PBE predicts that monoclinic Eu₂AlF₇ (P2₁/c) has a largest atomic moment of 6.68 μB, a magnetisation of 1.01 T and a lead of parallel spins over the best other order of 0.0 meV per magnetic atom.
HSE06 gives monoclinic ZnMoO₄ a computed least direct gap of 3.57 eV. When it is measured, the optical gap is 3.17 eV (at an unstated temperature, by optical absorption, on a powder of microcrystals).